{"compound": "Zn2SSe", "space_group": "P3m1, no. 156", "method": "PBEsol", "volume [Å^3/atom]": 21}
{"compound": "BaAl4", "space_group": "I4/mmm", "method": "r²SCAN", "volume [Å^3/atom]": 24}
{"compound": "BaSrZr2O6", "space_group": "Pmm2, no. 25", "method": "PBEsol", "volume [Å^3/atom]": 14}
{"compound": "In5P3As2", "space_group": "I-4m2, no. 119", "method": "PBE", "volume [Å^3/atom]": 28}
{"compound": "InCuO", "space_group": "Aem2, no. 39", "system": "uniaxial strain ε = -2% along [100]", "method": "revPBE", "volume [Å^3/atom]": 18}
{"compound": "CaSn2ZnO4", "space_group": "I4mm, no. 107", "system": "(001) biaxial strain, ε = -2%", "method": "PBE+D3(BJ)", "volume [Å^3/atom]": 17}
{"compound": "FePtNi2", "space_group": "P-6m2, no. 187", "method": "MACE-MPA-0 (machine-learned potential)", "volume [Å^3/atom]": 13}
{"compound": "Sc2GaN3", "space_group": "P-3m1", "system": "-1% biaxial strain in the (0001) plane", "method": "PBEsol", "volume [Å^3/atom]": 10}
{"compound": "Y2Sc2InN5", "space_group": "R3m, no. 160", "system": "(0001) biaxial strain, ε = +0.5%", "method": "PBEsol", "volume [Å^3/atom]": 13}
{"compound": "TiW3", "space_group": "P2/m, no. 10", "system": "uniaxial strain ε = +0.75% along [001]", "method": "EAM (force field)", "volume [Å^3/atom]": 16}
{"compound": "CsK2VF7", "space_group": "P4/mbm", "method": "PBE+U", "volume [Å^3/atom]": 18}
{"compound": "Hg2SSe", "space_group": "P3m1, no. 156", "system": "(0001) biaxial strain, ε = -0.75%", "method": "Stillinger-Weber (force field)", "volume [Å^3/atom]": 26}
{"compound": "alpha-titanium", "space_group": "P63/mmc, no. 194", "system": "(0001) biaxial strain, ε = +1.6%", "method": "PET-MAD-S 1.6 (machine-learned potential)", "volume [Å^3/atom]": 18, "experiment": "unstrained Ti (P63/mmc): volume = 17.64 Å³/atom (diffraction)"}
{"compound": "Be3La2P4", "space_group": "P-6m2, no. 187", "method": "PBE+D3", "volume [Å^3/atom]": 22}
{"compound": "Mo7W", "space_group": "Im-3m, no. 229", "system": "uniaxial strain ε = -1% along [001]", "method": "MACE-MPA-0 (machine-learned potential)", "volume [Å^3/atom]": 16}
{"compound": "WMoSi4", "space_group": "C2/m, no. 12", "system": "uniaxial strain ε = -2% along [100]", "method": "PBEsol", "volume [Å^3/atom]": 13}
{"compound": "BaSr2O3", "space_group": "P-3m1, no. 164", "system": "P-3m1 configuration, 17% heteroatomic pairs", "method": "SevenNet-l3i5 (machine-learned potential)", "volume [Å^3/atom]": 19}
{"compound": "Bi (elemental bismuth)", "space_group": "Pmma, no. 51", "system": "starting from the P2/m structure", "method": "PBEsol", "volume [Å^3/atom]": 33, "experiment": "Bi (R-3m): volume = 34.99 Å³/atom (4 K, diffraction)"}
{"compound": "MgAg2Al", "space_group": "Fm-3m, no. 225", "method": "PBE", "volume [Å^3/atom]": 17}
{"compound": "IrCo", "space_group": "R-3m, no. 166", "method": "LDA", "remark": "not the ground state", "volume [Å^3/atom]": 12}
{"compound": "Na3VAs2Cl2", "space_group": "Fmm2", "system": "at 2 GPa", "method": "PBE", "volume [Å^3/atom]": 23}
{"compound": "SnSi7", "space_group": "Amm2, no. 38", "system": "(001) biaxial strain, ε = +2%", "method": "LAK", "volume [Å^3/atom]": 23}
{"compound": "Mg4SnSiO8", "space_group": "P2/m, no. 10", "system": "under an applied pressure of 6 GPa", "method": "PBE", "volume [Å^3/atom]": 10}
{"compound": "W3ZrSi5", "space_group": "Cm", "method": "MACE-MPA-0 (machine-learned potential)", "volume [Å^3/atom]": 15}
{"compound": "Re2WTiTe8", "space_group": "Pm", "method": "optB88-vdW", "volume [Å^3/atom]": 27}
{"compound": "Al3Fe", "space_group": "Pm-3m, no. 221", "method": "EAM (force field)", "volume [Å^3/atom]": 16}
{"compound": "RuCoIr2Si8", "space_group": "P4mm", "method": "MACE-MPA-0 (machine-learned potential)", "volume [Å^3/atom]": 15}
{"compound": "PbRu2SnO6", "space_group": "P4/mmm, no. 123", "method": "PET-OMat-S (machine-learned potential)", "volume [Å^3/atom]": 13}
{"compound": "Al3NP2", "space_group": "P3m1, no. 156", "method": "PBE", "volume [Å^3/atom]": 17}
{"compound": "CdZnPt2F12", "space_group": "P-1, no. 2", "method": "SevenNet-0+D3(BJ) (machine-learned potential)", "volume [Å^3/atom]": 13}
{"compound": "Be (beryllium)", "space_group": "P63/mmc, no. 194", "system": "(0001) biaxial strain, ε = -1.6%", "method": "PET-MAD-S 1.6 (machine-learned potential)", "volume [Å^3/atom]": 8, "experiment": "unstrained Be (P63/mmc): volume = 8.11 Å³/atom (diffraction)"}
{"compound": "IrPt3Si4", "space_group": "Pm, no. 6", "system": "(010) biaxial strain, ε = +1.2%", "method": "PET-MAD-S 1.6 (machine-learned potential)", "volume [Å^3/atom]": 15}